DFT results

DFT-PBEsol gives TaW2O8 (space group Amm2) ([010] axis strained uniaxially by +0.8%) a unit-cell edge length a of 3.804 Å, a lattice parameter b of 6.599 Å, a cell parameter along the c axis of 10.23 Å, a crystal density of 8.748 g/cm³, an average nearest-neighbor distance of 1.912 Å and a shortest O–neighbor distance in the first coordination shell of 1.889 Å.

PBE+U predicts that Eu4Zn3Si5 (space group P-6m2) has a unit-cell edge length a of 4.223 Å and a cell parameter along the c axis of 17.89 Å.

DFT-PBE gives Ca3SiO (space group Imma) (+1% biaxial strain in the (001) plane) a unit-cell edge length a of 6.740 Å, a lattice parameter b of 9.537 Å, a cell parameter along the c axis of 6.674 Å, a crystal density of 2.544 g/cm³, an average nearest-neighbor distance of 2.522 Å and a shortest Ca–neighbor distance in the first coordination shell of 2.382 Å. Measurements on Ca3SiO (Imma) find a = 6.668, b = 9.43, c = 6.668 Å (single crystal, 295 K, single-crystal XRD, on the paper's own axes).

DFT-PBEsol gives Ga5P2As3 (space group Imm2) ([010] axis strained uniaxially by -2%) a unit-cell edge length a of 3.943 Å, a lattice parameter b of 19.30 Å, a cell parameter along the c axis of 5.612 Å, a crystal density of 4.942 g/cm³, an average nearest-neighbor distance of 2.375 Å and a shortest Ga–neighbor distance in the first coordination shell of 2.341 Å.